Simulation summary

1. CuGaO2 (Pna21), -1.5% biaxial strain in the (100) plane, other dimensions held: PET-OMat-S (machine-learned potential) E(ε) − E(0) 4.161 meV/atom, half-trace of the in-plane stress tensor (compression negative) -3.768 GPa
2. NiBaP$_2$O$_7$ (P-1, #2): DFT (r2SCAN) magnetic moment per atom 0.2 Bohr magnetons per atom
3. SbFeO$_3$ (R3c, #161), ε$_{biax}$ = +1% in the (0001) plane: DFT-PBEsol out-of-plane strain normal to (0001) -0.222 %
4. TaP (P6$_3$/mmc, #194), at 2.5 GPa: DFT-PBE lowest zone-center optical phonon frequency (negative if imaginary) 145.7 cm⁻¹
5. NiPdPtFe (Cmmm, #65): PET-OMat-S (machine-learned potential) formation energy -0.1 eV per atom
6. Si2GeO6 (C222), +1.5% biaxial strain in the (100) plane: CHGNet 0.3.0 (machine-learned potential) E(ε) − E(0) 2.808 meV/atom, half-trace of the in-plane stress tensor (compression negative) 1.954 GPa
7. PbCaF$_4$ (R-3m, #166): SevenNet-l3i5 (machine-learned potential) mean atomic volume 16 Å³/atom
8. YKS$_2$ (R-3m, #166), uniaxial [11-20] strain of +1%: WC E(ε) − E(0) 0.633 meV/atom, applied uniaxial stress (σ > 0 for tension) 0.799 GPa
9. cubic WO$_3$, ε$_{biax}$ = +0.8% in the (110) plane: WC mean atomic volume 14 Å³/atom [experiment: unstrained WO3 (P21/c): volume = 13.24 Å³/atom (diffraction)]
10. MnFe5Sn2Ge2 (Cm): DFT (r2SCAN) (remark: doubtful: it includes the strain energy of another functional's geometry) formation energy 0.0 eV per atom
11. Cr$_4$Nb$_4$CN$_3$ (Amm2, #38), +6.75% [100]/[010] shear strain: rSCAN electronic DOS in a window of about ±0.4 eV centered on the Fermi energy 0.401 states/eV per atom, E(ε) − E(0) 44.80 meV/atom, shear stress τ 18.58 GPa
12. VTa$_4$N$_5$ (P-6m2, #187), ε$_{biax}$ = +1.6% in the (0001) plane: WC electronic DOS in a window of about ±0.2 eV centered on the Fermi energy 0.084 states/eV per atom
13. MoTe2 (P21/m), +3% biaxial strain in the (001) plane, other dimensions held: PBE+D3(BJ) electronic DOS in a window of about ±0.4 eV centered on the Fermi energy 0.402 states/eV per atom, E(ε) − E(0) 23.19 meV/atom, half-trace of the in-plane stress tensor (compression negative) 4.913 GPa
14. Mo$_2$WTaSe$_8$ (Pmm2, #25): r2SCAN+rVV10 (remark: doubtful) electronic DOS in a window of about ±0.4 eV centered on the Fermi energy 0.256 states/eV per atom
15. AuCu3-type ScIn3 (Pm-3m): SevenNet-l3i5 (machine-learned potential) mean atomic volume 23 Å³/atom [experiment: volume = 22.18 Å³/atom (diffraction)]
16. NbTiCa$_2$O$_6$ (P4/mmm, #123): DFT-PBEsol lowest zone-center optical phonon frequency (negative if imaginary) -29.15 cm⁻¹
17. MoHf$_2$CN$_2$ (Imm2, #44): DFT-PBE electronic DOS in a window of about ±0.2 eV centered on the Fermi energy 0.387 states/eV per atom
18. GeSi$_5$ (C2/m, #12), (100) biaxial strain, ε$_∥$ = +3.6%, ε$_⊥$ = 0: Tersoff (force field) E(ε) − E(0) 33.91 meV/atom, half-trace of the in-plane stress tensor (compression negative) 6.832 GPa
19. AuTlAs$_2$ (P4/mmm, #123): DFT-PBE mean atomic volume 24 Å³/atom
20. Bi$_3$SbS$_6$ (R3m, #160): PBE+D3(BJ) direction-averaged hole mass m$_h$ (harmonic mean) 0.339 mₑ
21. Cd2SnGeAs4 (Fmm2): DFT (r2SCAN) calculated density 5.534 g cm⁻³, average nearest-neighbor distance ⟨d$_{NN}$⟩ 2.532 angstrom
22. Ta2AuPd (Pmmm): WC mean atomic volume 16 Å³/atom
23. GaAlAsSb (P3m1): hybrid DFT (HSE06) computed bandgap 0.0 eV
24. rock salt KCl (Fm-3m, #225): GW (G0W0@LDA) computed bandgap 8.1 eV [experiment: band gap = 8.4 eV (direct)]
25. ordered In$_{0.6}$Al$_{0.4}$P (Imm2, #44): MACE-MPA-0 (machine-learned potential) bulk modulus K 83 GPa
26. Sn2SH2 (C2/m): DFT (LDA) lowest zone-center optical phonon frequency (negative if imaginary) 47.87 cm⁻¹
27. rock salt CaTe (Fm-3m, #225), uniaxial [001] strain of -1%: DFT (r2SCAN) computed bandgap 1.9 eV [experiment: unstrained CaTe (Fm-3m): optical gap = 4.1 eV]
28. Ni (Fm-3m): DFT (r2SCAN) mean atomic volume 11 Å³/atom [experiment: volume = 10.94 Å³/atom (293 K, diffraction)]
29. monoclinic HfO$_2$, ε$_{biax}$ = -1.5% in the (001) plane: PET-OMat-S (machine-learned potential) mean atomic volume 11 Å³/atom [experiment: unstrained HfO2 (P21/c): volume = 11.53 Å³/atom (diffraction)]
30. rhombohedral KNbO3 (R3m), -0.5% uniaxial strain along [11-20]: GW (G0W0@PBE) computed bandgap 3.7 eV
31. ordered Sc$_{0.5}$Al$_{0.5}$N (P-6m2, #187), +1.5% [1-100]/[0001] shear strain: B3LYP computed bandgap 3.5 eV
32. rock salt GaP: DFT-PBE (remark: doubtful: it includes the strain energy of another functional's geometry) energy difference ΔE with respect to the zincblende phase 369.4 meV/atom